DFT results

Within r²SCAN, Ge3 Mo2 Si3 Ti1 in C2, No. 5 is found to have an average volume per atom of 14 Å³ per atom.
Within MACE-MPA-0 (machine-learned potential), Nb1 P1 Ti2 in Cmcm, No. 63 is found to have an average volume per atom of 15 Å³ per atom.
Mo5 Nb3 Ti1 in Imm2, No. 44 was studied in PET-MAD-S 1.6 (machine-learned potential), where its average volume per atom equals 17 Å³ per atom.
Nb1 S2 Se2 W1 in C2/m, No. 12 was studied in r2SCAN+D3(BJ), where its average volume per atom equals 20 Å³ per atom.
B2 Ca1 Rh2 in Fddd, No. 70 was studied in r²SCAN, where its average volume per atom equals 14 Å³ per atom. Measurements on it find a volume of 14.29 Å³/atom (diffraction).
Within r²SCAN, ceria (CeO$_2$) is found to have an average volume per atom of 13 Å³ per atom. Measurements on it find a volume of 13.18 Å³/atom (298 K, diffraction).
Bi1 Cu1 Sn1 Te3 in P2$_1$/m, No. 11 was studied in GGA-PBEsol, where its average volume per atom equals 29 Å³ per atom.
Ir3 Sn2 Ti2 in R3m, No. 160 was studied in PET-OMat-S (machine-learned potential), where its average volume per atom equals 18 Å³ per atom.
YZrN2 in R-3m was studied in GGA-PBEsol, where its average volume per atom equals 13 Å³ per atom.
Within r2SCAN+D3(BJ), Nb1 Te4 W1 in Cm, No. 8 is found to have an average volume per atom of 26 Å³ per atom.
Within GGA-PBEsol, Au1 Mg4 Pd5 in P4/mmm, No. 123 is found to have an average volume per atom of 16 Å³ per atom.
Within GGA-PBEsol, Au4 Cu4 In1 in I4/m, No. 87 is found to have an average volume per atom of 15 Å³ per atom.
Within GGA-PBEsol, Cd2 Ge1 in Fm$\bar{3}$m, No. 225 is found to have an average volume per atom of 23 Å³ per atom.
Within r²SCAN, zircon-type DyAsO$_4$ is found to have an average volume per atom of 13 Å³ per atom. Experiment gives it a volume of 13.10 Å³/atom (diffraction).
Al2 Bi4 Ga4 P1 Sb1 in P1, No. 1 was studied in r²SCAN, where its average volume per atom equals 29 Å³ per atom.
Within r²SCAN, Ge1 Ni6 Rh8 Sn1 in Cmmm, No. 65 (remark: doubtful) is found to have an average volume per atom of 13 Å³ per atom.
Cd1 Ga1 Zn1 in P4/nmm, No. 129 was studied in GGA-PBEsol, where its average volume per atom equals 18 Å³ per atom.
Within r²SCAN, C1 Si3 Sn1 in Imm2, No. 44 is found to have an average volume per atom of 18 Å³ per atom.
Within GGA-PBEsol, Cl2 O1 Pt2 in I4$_1$/amd, No. 141 is found to have an average volume per atom of 20 Å³ per atom.
Br1 I1 Nb1 Se2 in P$\bar{1}$, No. 2 was studied in MACE-MPA-0+D3(BJ) (machine-learned potential), where its average volume per atom equals 27 Å³ per atom.
Within rVV10, Cr1 I1 Se1 in Pmmn, No. 59 is found to have an average volume per atom of 28 Å³ per atom.
Rb1 S2 Sb1 in P$\bar{1}$, No. 2 was studied in r²SCAN, where its average volume per atom equals 31 Å³ per atom. Experimentally, Rb1 S2 Sb1 (P1) has a volume of 29.52 Å³/atom (diffraction).
Within r²SCAN, Al1 Pd1 Rh1 Zn1 in P4mm, No. 99 is found to have an average volume per atom of 14 Å³ per atom.
Within PET-MAD-S 1.6 (machine-learned potential), F3 La1 in P6$_3$/mmc, No. 194 is found to have an average volume per atom of 14 Å³ per atom. Experimentally, F3 La1 (P63/mmc) has a volume of 13.70 Å³/atom (diffraction).
Mg1 S4 Te1 Zn4 in R3m, No. 160 was studied in HSE06, where its average volume per atom equals 22 Å³ per atom.
Cu4 Pd5 in I4/mmm, No. 139 was studied in PET-OMat-S (machine-learned potential), where its average volume per atom equals 14 Å³ per atom.
Si1 Y1 in P2$_1$/m, No. 11 was studied in r²SCAN, where its average volume per atom equals 22 Å³ per atom.
Within optB88-vdW, Nb in Fd-3m is found to have an average volume per atom of 19 Å³ per atom. Measurements on Nb (Im-3m) find a volume of 17.98 Å³/atom (diffraction).
Cd1 Hg2 S4 Zn1 in Cm, No. 8 was studied in MS-B86bl, where its average volume per atom equals 25 Å³ per atom.
Pd5 V2 in C2/c, No. 15 was studied in MEAM (force field), where its average volume per atom equals 15 Å³ per atom.
Within r²SCAN, Au4 Ni1 Sn10 in R$\bar{3}$m, No. 166 is found to have an average volume per atom of 24 Å³ per atom.
Co1 F2 O6 S2 in P$\bar{3}$, No. 147 was studied in r2SCAN+rVV10, where its average volume per atom equals 13 Å³ per atom.